Simulation summary

Calculations on BaIr₂Al₂ in P4/nmm with PBE yield a calculated VBM–CBM gap of 0.00 eV.

As measured, Sc2Ni (fcc, Fd-3m) has a band gap of 0 eV (a metal, no gap). With r2SCAN, we obtain for Sc₂Ni in P6̄2m a calculated VBM–CBM gap of 0.00 eV.

With PBEsol, we obtain for AgCuZnCl₄ in Pc a calculated VBM–CBM gap of 1.34 eV.

Calculations on double perovskite Pb₂ScSbO₆ with r2SCAN yield a calculated VBM–CBM gap of 3.25 eV.

Experimentally, Cu3TaS4 (P-43m) has an optical gap of 2.7 eV (at an unstated temperature, by optical absorption). With HSE06, we obtain for sulvanite-type Cu3TaS4 in P-43m a calculated VBM–CBM gap of 2.93 eV.

With HSE06, we obtain for AcCuSe2 in Cmc21 a calculated VBM–CBM gap of 0.96 eV.

With r2SCAN, we obtain for CaPrMg4 in P4/nmm (remark: 4f levels left out) a calculated VBM–CBM gap of 0.00 eV.

Calculations on delafossite AgLuO₂ with HSE06 yield a calculated VBM–CBM gap of 3.50 eV.

Measurements on GeS (orthorhombic, Pnma) find a band gap of 1.65 eV (direct). Calculations on GeS in P2₁/c with HSE06 yield a calculated VBM–CBM gap of 1.73 eV.

Calculations on Na₂PO₃ in C2/m with HSE06 yield a calculated VBM–CBM gap of 6.10 eV.

With PBEsol, we obtain for Th₃Pd₄Cu₄ in Immm a calculated VBM–CBM gap of 0.00 eV.

Calculations on Cs₂PtH₄ in P4₂/mnm with HSE06 yield a calculated VBM–CBM gap of 4.46 eV.